Simulation summary

DFT-LDA gives SrIn5 (No. 216) a volume of 26 Å3/atom.
OFR2 gives rock-salt ScN (Fm-3m) a volume of 11 Å3/atom. In experiments on it, the volume is 11.46 Å³/atom (diffraction).
DFT (PBEsol) predicts that Ba2TlInBr5Cl (P1) has a volume of 40 Å3/atom.
DFT (r2SCAN) predicts that Be3ZnS2Se2 (No. 160) ((0001) plane strained biaxially by -3%) has a volume of 16 Å3/atom.
SevenNet-0 (machine-learned potential) gives molybdenum mononitride (No. 194) ((11-20) plane strained biaxially by -1.2%) a volume of 10 Å3/atom. In experiments on unstrained MoN (P63mc), the volume is 10.01 Å³/atom (diffraction).
EAM (force field) gives Pd5Ag3 (No. 65) a volume of 15 Å3/atom.
DFT (r2SCAN) predicts that double perovskite LiLa2NbO6 ((001) plane strained biaxially by -1%) has a volume of 13 Å3/atom.
MACE-MPA-0 (machine-learned potential) gives Mg3Zn4O7 (No. 160) ((0001) plane strained biaxially by +1%) a volume of 12 Å3/atom.
DFT (PBEsol) gives Ba4O3 (No. 215) ((111) plane strained biaxially by +3.6%) a volume of 32 Å3/atom.
hybrid DFT (HSE06) predicts that Be2SSe (P-4m2) (at 4.5 GPa) has a volume of 15 Å3/atom.
PET-OMAD-S+D3(BJ) (machine-learned potential) gives MgIn2SnO6 (No. 146) a volume of 12 Å3/atom.
DFT (r2SCAN) gives La2SeO5 (Aem2) (at 8 GPa) a volume of 15 Å3/atom.
DFT-LDA predicts that ordered CdSiP1.5As0.5 (No. 5) has a volume of 21 Å3/atom.
DFT (PBEsol) gives Mn3N (P6322) (remark: not the ground state) a volume of 9 Å3/atom.
SevenNet-0 (machine-learned potential) predicts that PtAlO2 (No. 166) has a volume of 11 Å3/atom.
SevenNet-l3i5 (machine-learned potential) predicts that CoBiS (Pmn21) (+1.5% biaxial strain in the (010) plane) has a volume of 19 Å3/atom.